Calculated properties

At the r2SCAN level, CsTlMo₂O₈ (P3̄m1, #164) shows a formation energy relative to the convex hull of 10 meV atom⁻¹, a cohesion energy of 4.96 eV atom⁻¹, a theoretical density of 4.34 g/cm³ and a ΔHf (incl. SOC) of -1.884 eV atom⁻¹. According to r2SCAN+rVV10, BaTm₂Se₄ (Pnma, #62) has a mean atomic volume of 27.7 Å³ per atom. In experiments on it, the volume is 27.75 Å³/atom (110 K, diffraction).